crystal, space group, observed, theory, remark, mean atomic volume [Å³ per atom]
Tl2CeP2S7, P21/c, "volume 25.06 Å³/atom (175 K, diffraction)", revPBE, it relaxed far from the starting structure, 31.3
anti-CdCl2-type Y2C, -, volume 22.71 Å³/atom (diffraction), revTPSS, -, 22.9
carlinite (Tl2S), -, volume 28.91 Å³/atom (diffraction), MS2, -, 28.8
barium thulium zinc oxide BaTm2ZnO5, Pnma, volume 13.57 Å³/atom (diffraction), HSEsol, -, 12.9
silver niobium oxide AgNbO3, Pbcm, "volume 12.15 Å³/atom (292 K, diffraction)", vdW-DF2, -, 13.3
1T-ZrS2, -, -, BEEF-vdW, -, 24.8
corundum-type Mg4Ta2O9, P-3c1, volume 10.82 Å³/atom (diffraction), r2SCAN+D3, -, 10.7
gamma-Ge3N4, Fd-3m, -, r2SCAN+D3, -, 9.8
CdMoTeO6, P-421m, volume 14.05 Å³/atom (diffraction), r²SCAN, -, 14.2
Nowotny–Juza LiZnN, -, volume 9.67 Å³/atom (diffraction), r2SCAN+D4, -, 9.5
Co-Al compound Co2Al5, P63/mmc, volume 13.67 Å³/atom (diffraction), r2SCAN+rVV10, -, 13.4
Na2SO4-V, -, volume 12.67 Å³/atom (diffraction), r2SCAN+D4, -, 12.3